First-principles data

crystal  symmetry  case  lab value  functional  remark  result
NaLaTa2O7  P4122  (112) surface  -  r2SCAN meta-GGA  -  surface energy 1.4 J/m²
CaHf2N3 (calcium hafnium nitride)  Immm, no. 71  -  -  r2SCAN+rVV10  -  surface energy of the lowest termination of the easiest face 1.30 J/m²; work function of the lowest termination of the easiest face 1.56 eV
CaMgTe2  R-3m  -  -  r2SCAN+rVV10  -  density 4.59 g/cm³; cohesive energy 3.70 eV/atom
MgNiIr5CdB2  P2/m  (101) surface, no spin  -  r2SCAN meta-GGA  perhaps lowered by a distortion  surface energy 2.1 J/m²
Y7HfW7SiO32  P1, no. 1  -  -  r2SCAN+U  -  shear modulus 67 GPa; Young's modulus 175 GPa
Cs3IrSn12 intermetallic  Fm-3, no. 202  -  -  r2SCAN+rVV10  -  net moment 0.0 μB per atom
ScHfSi2 (scandium hafnium silicide)  Amm2, no. 38  (110) face  -  r2SCAN meta-GGA  -  surface energy 1.5 J/m²
Ac2FeGaO6 (actinium iron gallium oxide)  C2/m, no. 12  -  -  HSE06 hybrid DFT  -  energy of formation -2.7 eV per atom
Mo7S13 (molybdenum sulfide)  Pmma, no. 51  -  -  r2SCAN+D4, with faces that a learned potential relaxed and DFT didn't  -  formation energy of a 5 nm particle, from slabs that a learned potential relaxed and DFT didn't -0.781 eV per atom
CuTcO4 (copper technetium oxide)  R-3, no. 148  -  -  r2SCAN+U+rVV10  -  energy of formation -1.3 eV per atom
Ca5Al6V4O24 (calcium aluminum vanadium oxide)  I4122, no. 98  (101) face  -  r2SCAN meta-GGA  may be polar  surface energy 1.2 J/m²
LiCa3Zn(PO4)3  Cc, no. 9  -  -  HSE06 hybrid DFT  -  theoretical least direct gap 6.45 eV
Ag32BiO16N15S8  P1, no. 1  -  -  r2SCANh  -  theoretical band gap 1.3 eV
Al2SiO2N2  P4122  -  -  r2SCAN meta-GGA  -  net moment 0.0 μB per atom
trititanium aluminide  I4/mmm, no. 139  -  Ti3Al (P63/mmc): volume = 16.72 Å³/atom (300 K, diffraction)  r2SCAN meta-GGA  -  volume 17 Å³ per atom
BiSc2SbO6  R3, no. 146  -  -  r2SCAN meta-GGA  -  density 5.87 g/cm³; cohesive energy 5.53 eV/atom